First-principles data

## HoN (holmium nitride) [Fm-3m]
PBEsol results
remark: not the ground state
density of states N(E) averaged over approximately E_F ± 0.4 eV: 1.737 states/eV per atom
electron spin polarization in an energy window around E_F: -96.42 %
maximum spin magnetic moment on a single atom: 3.861 Bohr magnetons
experiment: ordered moment = 8.9 μB (rock salt, for Ho)

## Mg3NP [Pnma], neutral H in an interstitial position, 40-atom supercell, referenced to the pure elements
PBE results
formation enthalpy: 1.59 eV

## Ge3Sn [P3m1], Ga dopant on a Ge site (next to 1 Ge and 3 Sn), substitution level 1/27
PBEsol results
density of states N(E) averaged over approximately E_F ± 0.4 eV: 0.135 states/eV per atom

## orthorhombic strontium stannate [Pnma], (001) surface, 5.8 Å slab
PBE results
surface energy σ: 0.92 J/m^2

## WV [Cmmm], (010) surface, 8.8 Å slab
PBEsol results
surface energy σ: 3.16 J/m^2

## Mo2WTa2 [Fmmm], (010) surface, 9.1 Å slab
PET-OMAD-S (machine-learned potential) results
surface energy σ: 2.90 J/m^2

## InGaSSe [R3m], sheet, 2 layers
PET-MAD-S 1.6+D3(BJ) (machine-learned potential) results
cleavage energy E_cl: 0.31 J/m^2

## SnZrSSe3 [Cm], 2D sheet, 1L
LDA results
IP: 6.18 eV

## Cd3Au [Pm-3m]
PBEsol results
mean atomic volume: 19.2 Å3/atom
experiment: Cd3Au (P63cm): volume = 20.38 Å³/atom (diffraction)

## W2GeSiO8 [Cmmm]
SCAN results
density of states N(E) averaged over approximately E_F ± 0.4 eV: 0.071 states/eV per atom

## Mo2STe3 [Imm2]
r²SCAN+rVV10 results
lattice constant a: 3.443 Å
lattice constant b: 28.28 Å
unit-cell parameter c: 5.937 Å

## BiSrS2F, As dopant on a S site (4-fold site) in a sheet, doped with 25% arsenic
PBEsol results
calculated ε(lowest unoccupied) − ε(highest occupied): 0.000 eV

## Zn2Cs2B2As3PO16 [P1]
PBE results
CBM effective mass: 0.59 m_0

## TiNbRu2 [P4/mmm], (110) surface, 4.3 Å film
PBE results
remark: doubtful: it includes the strain energy of another functional's geometry
surface energy σ: 2.24 J/m^2

## ZrS2 [P63/mmc]
PET-OMat-S (machine-learned potential) results
remark: doubtful: it includes the strain energy of another functional's geometry
ΔE_f: -1.35 eV atom⁻¹
experiment: ZrS2 (hexagonal, P-3m1): formation enthalpy = -577.4 kJ/mol (298 K)

## AlGa3Zn2O8 [R-3m], neutral Ga-on-Zn antisite, periodic cell with 28 atoms
PBEsol results
mean radial displacement of the defect's first coordination shell (positive outward): -0.040 Å
maximum atomic displacement in the host lattice: 0.053 Å

## 4H-tin disulfide, 2D sheet, 1L
PBEsol+D3(BJ) results
electron affinity (EA): 5.30 eV
experiment: SnS2 (P-3m1): electron affinity = 4.16 eV (single crystal, 300 K, slight surface contamination, possible band bending, XPS and IPES)

## Ru3Co2NiAl6 [P-3m1], (10-10) surface, 7.1 Å film
PBEsol results
net spin moment: 0.11 μB per atom

## FeSi-type chromium monosilicide, (001) surface, 6.9 Å slab
PET-OMat-S (machine-learned potential) results
surface energy σ: 2.16 J/m^2

## MnCoGe2 [C2/m], (100) surface, 5.5 Å film
LDA results
net spin moment: 0.84 μB per atom

## InGaS3 [R32], Cl substituting for S (site 1 of 2), 1 in 18
PBEsol results
remark: doubtful
average distance from the dopant site to its 4 nearest neighbors: 2.786 Å

## SnPbCaSrO6 [Cm]
PBE results
remark: doubtful: the cell and its end members may not have kept one structure
enthalpy of mixing ΔH_mix from the C2/m end members Sr2PbSnO6 and Ca2PbSnO6: 3.688 meV atom⁻¹

## orthorhombic copper germanium selenide [Imm2], (100) surface, 10.1 Å slab
r2SCAN results
electron affinity (EA): 5.08 eV

## NbSiC2 [R3m], (11-20) surface, 4.8 Å slab
PBEsol results
work function: 4.33 eV

## 4H-zinc sulfide [P63mc], (11-20) surface, 3.8 Å slab
PBE results
calculated min. direct gap: 2.984 eV
experiment: bulk ZnS (4H, P63mc): band gap = 3.85 eV

## CSi3 [P3m1], (11-20) surface, 5.1 Å slab
PBE results
density of states N(E) averaged over approximately E_F ± 0.2 eV: 0.442 states/eV per atom

## Pd3Cu [Pm-3m]
PBE results
density of states N(E) averaged over approximately E_F ± 0.4 eV: 1.017 states/eV per atom
shear modulus (VRH average): 52.48 GPa
VRH-averaged elastic modulus E: 142.3 GPa
highest zone-center phonon frequency of the computed cell: 222.1 cm^-1
Drude plasma energy ħω_p averaged over directions: 6.484 eV
mean ρ_0 × λ over crystal directions: 6.298 10⁻¹⁶ Ω m²

## Ga2AlNAs2 [Imm2]
PBE results
lattice constant a: 3.736 Å
lattice constant b: 3.829 Å
unit-cell parameter c: 15.70 Å

## NiCoV2Si2 [P-4m2]
PBE results
maximum spin magnetic moment on a single atom: 0.283 Bohr magnetons

## Bi2La [Cmce], (110) surface, 9.2 Å slab
PBEsol results
calculated E_g: 0.00 eV

## α-quartz SiO2 [P3221], (0001) surface, 7.3 Å film
LDA results
remark: doubtful: it includes the strain energy of another functional's geometry
surface energy σ: 2.48 J/m^2
experiment: SiO2 (quartz, P3121): mean surface energy = 0.78 J/m² (powder)

## Nb (niobium), (110)-oriented film, t ≈ 12 Å, outermost Nb atoms replaced with Ni
r2SCAN results
work function: 4.07 eV